DFT results

Task: estimate the GGA-PBE result for RuCoNi2Si8 in R-3m.
Answer: density of states within about 0.4 eV of the Fermi energy 0.283 states/eV per atom

Task: estimate the rev-vdW-DF2 result for Cu2SSe in P3m1.
Answer: density of states within about 0.4 eV of the Fermi energy 0.332 states/eV per atom

Task: estimate the GGA-PBE result for Sr3FeWO7 in I4mm (+3.6% shear strain between [001] and [110]) (remark: doubtful).
Answer: density of states within about 0.4 eV of the Fermi energy 0.312 states/eV per atom and DOS spin polarization near EF -47.15 %

Task: estimate the GGA-PBE result for TiTaNbAl9 in Fmm2 (+3% [001]/[010] shear strain).
Answer: density of states within about 0.4 eV of the Fermi energy 0.274 states/eV per atom, strain energy Es 4.482 meV/atom and σ_shear 3.016 GPa

Q: What does GGA-PBE give for MoB2 in P6_3/mmc (+2.25% axial strain in the [1-100] direction)?
A: The density of states within about 0.4 eV of the Fermi energy is 0.285 states/eV per atom.

Q: What does r²SCAN give for Au9HgSn2 in C2 (+2% biaxial strain in the (001) plane)?
A: The density of states within about 0.4 eV of the Fermi energy is 0.281 states/eV per atom and the average in-plane stress (σxx + σyy)/2 (tensile > 0) is 1.215 GPa.

Task: estimate the PBE+D3(BJ) result for GaAl11 in Amm2 (+1.12% [010]/[001] shear strain).
Answer: density of states within about 0.4 eV of the Fermi energy 0.381 states/eV per atom

Task: estimate the r²SCAN result for HfZr3S8 in R-3m (under 7.5 GPa pressure).
Answer: density of states within about 0.4 eV of the Fermi energy 0.144 states/eV per atom

Q: What does GGA-PBE give for Zr3TiN2 in Pm (biaxially strained by +2.4% in the (010) plane)?
A: The density of states within about 0.4 eV of the Fermi energy is 0.548 states/eV per atom.

Q: What does GGA-PBEsol give for Li4Fe3CoO8 in R-3m (-0.5% uniaxial strain along [0001]) (remark: doubtful)?
A: The density of states within about 0.4 eV of the Fermi energy is 0.494 states/eV per atom.

Q: What does GGA-PBEsol give for Ta2VC3 in C2/m (C2/m configuration)?
A: The density of states within about 0.4 eV of the Fermi energy is 0.414 states/eV per atom and the energy per atom referenced to the Immm atomic arrangement is -3.410 meV/atom.

Task: estimate the GGA-PBE result for TaWSe2Te2 in P3m1 (remark: doubtful).
Answer: density of states within about 0.4 eV of the Fermi energy 0.463 states/eV per atom

Q: What does r²SCAN give for half-Heusler LuPtBi in F-43m?
A: The density of states within about 0.4 eV of the Fermi energy is 0.060 states/eV per atom.

Task: estimate the r²SCAN result for CrTi5ZrN7 in I4mm (+3.6% [001]/[100] shear strain).
Answer: density of states within about 0.4 eV of the Fermi energy 0.394 states/eV per atom, DOS spin polarization near EF 1.18 % and largest local magnetic moment (spin contribution) 2.247 μ_B

Q: What does vdW-DF-cx give for VMo3S6Se2 in Pm?
A: The density of states within about 0.4 eV of the Fermi energy is 0.254 states/eV per atom.

Q: What does optB86b-vdW give for SbVTe4 in P6_3/mmc?
A: The density of states within about 0.4 eV of the Fermi energy is 0.719 states/eV per atom, the DOS spin polarization near EF is 34.17 % and the largest local magnetic moment (spin contribution) is 1.223 μ_B.

Q: What does LDA give for Zr2TiN3 in P2/m?
A: The density of states within about 0.4 eV of the Fermi energy is 0.384 states/eV per atom.

When CrSb2 (orthorhombic marcasite, Pnnm) is measured, the ordered moment is 1.9 μB (for Cr, neutron diffraction).
Task: estimate the GGA-PBE result for CuAl2-type CrSb2 in I4/mcm (ferromagnetic (100) planes stacked antiferromagnetically).
Answer: density of states within about 0.4 eV of the Fermi energy 0.826 states/eV per atom and largest local magnetic moment (spin contribution) 1.954 μ_B

Task: estimate the GGA-PBE result for K3NaAg8 in P3m1.
Answer: density of states within about 0.4 eV of the Fermi energy 0.285 states/eV per atom

Q: What does GGA-PBE give for one-dimensional long-period superstructure PdCu3 in P4/mmm?
A: The density of states within about 0.4 eV of the Fermi energy is 0.295 states/eV per atom.

Task: estimate the GGA-PBEsol result for Sr3HfMn2O9 in P4mm (biaxially strained by -0.75% in the (001) plane).
Answer: density of states within about 0.4 eV of the Fermi energy 0.341 states/eV per atom, DOS spin polarization near EF -13.79 %, largest local magnetic moment (spin contribution) 2.634 μ_B, strain energy Es 0.218 meV/atom and average in-plane stress (σxx + σyy)/2 (tensile > 0) -1.028 GPa

Q: What does GGA-PBE give for Ti3C2Si in P6_3/mmc (biaxially strained by -1.5% in the (0001) plane)?
A: The density of states within about 0.4 eV of the Fermi energy is 0.314 states/eV per atom, the strain energy Es is 7.094 meV/atom and the average in-plane stress (σxx + σyy)/2 (tensile > 0) is -6.269 GPa.

Task: estimate the TPSS result for HfTiN2 in Cm.
Answer: density of states within about 0.4 eV of the Fermi energy 0.387 states/eV per atom

Q: What does WC give for PdNi6Cu2Sn3 in P-3m1 (under 4.5 GPa pressure)?
A: The density of states within about 0.4 eV of the Fermi energy is 0.544 states/eV per atom.